At the r2SCAN level, Cs5RbF6 [C2/m] shows a V/N of 26.3 Å3/atom.

In experiments on NaBaP3O6N3H3 (C2/m), the volume is 11.78 Å³/atom (diffraction). At the r2SCAN level, NaBaP3O6N3H3 [C2/m] shows a V/N of 11.8 Å3/atom.

According to r2SCAN+rVV10, Na4MnPu3Se8 [R-3m] has a V/N of 25.1 Å3/atom.

At the r2SCAN+rVV10 level, K2ThI6 [P-31m] shows a V/N of 47.9 Å3/atom.